DFT results

W, +0.5% axial strain in the [111] direction by optB86b-vdW => density of states within about 0.2 eV of the Fermi energy 0.461 states/eV per atom, mean Fermi speed 8.192 10⁵ m/s, isotropically averaged Drude plasma energy 7.711 eV, Drude plasma frequency for light polarized in the basal plane 7.706 eV, Drude plasma energy ħω_p along the c axis 7.722 eV, product of resistivity and electron mean free path, averaged over directions 8.126 10⁻¹⁶ Ω m²; vs experimental value: W (Im-3m): product of resistivity and mean free path = 10.1 10⁻¹⁶ Ω m² (film, by Fuchs' model, Fuchs-Sondheimer fit of resistivity against thickness); unstrained W (Im-3m): plasma energy = 6.4 eV, plasma energy = 6.41 eV (Drude fit by eye to infrared optical constants)